{"compound": "Ir1 S1 Sb1", "space_group": "Pmn2_1, No. 31", "method": "LDA", "atomic volume [Å^3/atom]": 18.5, "experiment": "Ir1 S1 Sb1 (Pca21): volume 18.23 Å³/atom (diffraction)"}
{"compound": "O6 Sn3 Ti1", "space_group": "P4/mmm, No. 123", "system": "on the lattice of TiPb3O6", "method": "PBEsol", "remark": "doubtful", "conduction-band effective mass [m_e]": 0.75}
{"compound": "Si4 Ta1 Ti3", "space_group": "Pmmm, No. 47", "system": "-1.5% uniaxial strain along [100]", "method": "PBEsol", "longest Si bond length in the first coordination shell [Å]": 2.906, "mean lateral strain ε_lat [%]": 0.506}
{"compound": "rock-salt NaF", "space_group": "Fm-3m, No. 225", "system": "at 3 GPa", "method": "HSE06", "computed E_g^dir [eV]": 9.011, "experiment": "NaF (NaCl structure, Fm-3m) at ambient pressure: band gap 11.6 eV"}
{"compound": "NaCl-type CdTe", "method": "PBEsol", "theoretical density [g/cm^3]": 7.435, "mean nearest-neighbour distance [Å]": 2.993, "lattice parameter a [Å]": 5.985, "average of the 6 shortest interatomic distances from the Cd site [Å]": 2.993, "experiment": "CdTe (F-43m): density 5.9 g/cm³ (298 K)"}
{"compound": "Mn1 O4 Se1", "space_group": "Cmcm, No. 63", "method": "rev-vdW-DF2", "theoretical density [g/cm^3]": 4.183, "mean nearest-neighbour distance [Å]": 1.749, "lattice parameter a [Å]": 5.627, "unit-cell parameter b [Å]": 8.329, "c-axis lattice parameter [Å]": 6.705, "closest interatomic contact involving manganese [Å]": 2.069, "experiment": "density 4.311 g/cm³ (α, NiSO4 type, X-ray density)"}
{"compound": "Al1 As5 In6 Sb2", "space_group": "Cm, No. 8", "method": "PET-OMat-S (machine-learned potential)", "lowest zone-center optical phonon frequency (negative if imaginary) [1/cm]": 35.57}
{"compound": "Al1 N3 Sc1 Y1", "space_group": "Amm2, No. 38", "system": "at 8 GPa", "method": "r²SCAN", "longest Al bond length in the first coordination shell [Å]": 2.256, "volume change [%]": -4.556}
{"compound": "MnHg2Ga2", "space_group": "Fmmm", "system": "-3.6% biaxial strain in the (001) plane", "method": "PBE", "remark": "not the ground state", "electronic DOS in a window of about ±0.2 eV centered on the Fermi energy [states/eV per atom]": 0.492, "near-E_F spin polarization [%]": -86.78, "largest atomic spin magnetic moment [μ_B]": 1.253}
{"compound": "MgPb3O4", "space_group": "I4mm", "method": "r²SCAN", "remark": "doubtful", "harmonic mean of the directional hole effective masses [m_e]": 3.040}
{"compound": "Rh2 S7 Sr3", "space_group": "I4/mmm, No. 139", "method": "r²SCAN", "remark": "doubtful: it includes the strain energy of another functional's geometry", "ΔH_f [eV per atom]": -1.24}
{"compound": "WP", "space_group": "P-6m2", "system": "+1.5% biaxial strain in the (0001) plane", "method": "WC", "atomic volume [Å^3/atom]": 14.7, "experiment": "unstrained WP (Pnma): volume 14.39 Å³/atom (diffraction)"}